crystal  symmetry  case  method  result  experimental value
Rh3O4  Fd-3m  -  WC  maximum local spin moment 1.204 μ_B  -
Sc7InN8  P2/m  under 6 GPa  GGA-PBE  reciprocal of the direction-averaged inverse hole effective mass 0.429 mₑ  -
Rb4CuSbBr3  P-6m2  -  GGA-PBE  average DOS within approximately ±0.2 eV of the Fermi level 0.292 states/eV per atom  -
Mn2Au  Cmcm  -  GGA-PBEsol  calculated bandgap 0.0 eV  Mn2Au (tetragonal I4/mmm): band gap = 0 eV (metallic, no gap)